Computed values

- CaNi4S4O4 (space group C2/m): HSE03 density of states within about 0.4 eV of the Fermi level 0.106 states/eV per atom
- tetragonal Al2Co3W (space group P4/mmm), -0.75% (001) biaxial strain: HSE volume 11.4 Å³/atom
- cubic CuMoTiZr (space group F-43m): PET-MAD-S 1.6 (machine-learned potential) (remark: without LO-TO splitting) highest zone-center phonon 234 cm-1
- orthorhombic CuLaSe2 (space group Pmma): HSE volume 27.5 Å³/atom [experiment: CuLaSe2 (P21/c): volume 23.06 Å³/atom (diffraction)]
- monoclinic MoNa2O2Se2 (space group C2/c): HISS (remark: doubtful: it relaxed to a cell whose proportions differ from the given one's by over 8%) calculated smallest direct gap 2.806 eV, hole mass (harmonic mean over directions) 1.355 m_e
- tetragonal ordered In0.4Ga0.4Al0.2As (space group I-4m2): GGA-PBEsol calculated smallest direct gap 0.245 eV
- orthorhombic CuNiSrZn2 (space group Cmcm), keeping the SrNiAuZn2 lattice: GGA-PBEsol density of states within about 0.2 eV of the Fermi level 0.531 states/eV per atom
- monoclinic ordered SnS1.25Se0.75 (space group Pm): rVV10 volume 24.9 Å³/atom
- monoclinic Ca6SSe3Te2 (space group C2/m): LDA calculated band gap 1.69 eV
- IrPtAl2 (space group Pmmm): HSE calculated band gap 0.00 eV
- cubic Cu3S4Sb (space group P-43m): v2-sregTM density of states within about 0.2 eV of the Fermi level 0.247 states/eV per atom
- RbTlSe (space group R3m): GGA-PBEsol bulk modulus 16 GPa
- tetragonal AlSm2Zn (space group P4/mmm): GGA-PBEsol density 6.745 g/cm³, mean distance to the nearest neighbour 3.147 Å, lattice constant a 3.631 Å, lattice constant c 7.340 Å, mean distance from the Al site to its 14 nearest neighbours 3.376 Å
- LaLuTa2O8 (space group C2): MACE-MPA-0 (machine-learned potential) (remark: without LO-TO splitting) highest zone-center phonon 785 cm-1
- V4GaGe (space group P4/mmm), -1% biaxial strain in the (001) plane: HSE lowest optical phonon at the zone centre (negative if imaginary) 139.6 cm⁻¹
- In3GaSb4 (space group Pmm2): WC (remark: without LO-TO splitting) highest zone-center phonon 204 cm-1
- orthorhombic Br3I2NbRb2Se (space group Fmm2): r²SCAN density 4.234 g/cm³, mean distance to the nearest neighbour 2.879 Å, lattice constant a 10.78 Å, lattice constant b 11.07 Å, lattice constant c 11.00 Å, mean distance from the I site to its first shell of neighbours 2.834 Å
- BaCu3O4 (space group Cmmm): HSE (remark: doubtful) magnetic moment 0.12 μB/atom
- rhombohedral CSi8Sn (space group R3m): PET-OMat-S (machine-learned potential) volume 19.6 Å³/atom
- V2ZnPd5 (space group I4/mmm): WC magnetic moment 0.54 μB/atom
- trigonal Al2GaPSb2 (space group P3m1): PET-OMAD-S (machine-learned potential) lowest optical phonon at the zone centre (negative if imaginary) 43.22 cm⁻¹, mean lattice thermal conductivity at 300 K 15.28 W/(m K), lattice thermal conductivity across the c axis at 300 K 15.85 W/(m K), lattice thermal conductivity along the c axis at 300 K 14.14 W/(m K), mean lattice thermal conductivity at 300 K with a single isotope of each element 15.51 W/(m K)
- rocksalt NY, -1.5% uniaxial strain parallel to [001]: HSE volume 14.4 Å³/atom [experiment: unstrained NY (Fm-3m): volume 14.50 Å³/atom (diffraction)]
- Zr2SnN (space group R-3m): GGA-PBEsol bulk modulus 147 GPa
- trigonal FNa2O2Rh (space group P-3m1): r²SCAN volume 11.1 Å³/atom